Simulation summary

As measured, CaFCl (P4/nmm) at ambient pressure has a volume of 17.23 Å³/atom (diffraction). Within PET-OMAD-S+D3(BJ) (machine-learned potential), PbFCl-type CaFCl (under an applied pressure of 4 GPa) is found to have an atomic volume of 15.3 A^3/atom.

As measured, LaS (Fm-3m) at ambient pressure has a volume of 25.08 Å³/atom (diffraction). Within GGA-PBE, NaCl-type LaS (under an applied pressure of 2 GPa) is found to have an atomic volume of 25.1 A^3/atom.

Experimentally, Si (Fd-3m) has a volume of 20.02 Å³/atom (diffraction). diamond cubic Si (Fd-3m) was studied in PET-OMat-S (machine-learned potential), where its atomic volume equals 20.4 A^3/atom.

Within PET-MAD-S 1.6 (machine-learned potential), TlRbO₂ (No. 166) is found to have an atomic volume of 16.8 A^3/atom.

In the lab, CuInO2 (R-3m) shows a volume of 13.60 Å³/atom (diffraction). Within GGA-PBEsol, delafossite CuInO2 (R-3m) is found to have an atomic volume of 13.6 A^3/atom.

Experimentally, V2Ta (Fd-3m) at ambient pressure has a volume of 15.29 Å³/atom (diffraction). Within SevenNet-l3i5 (machine-learned potential), C15 V₂Ta (under an applied pressure of 2 GPa) is found to have an atomic volume of 15.0 A^3/atom.

Within PET-OMAD-S (machine-learned potential), CaAg3 (Pm-3m) is found to have an atomic volume of 19.6 A^3/atom.

Within r2SCAN meta-GGA, ordered Cd₀.₅Hg₀.₅Se (No. 156) is found to have an atomic volume of 29.3 A^3/atom.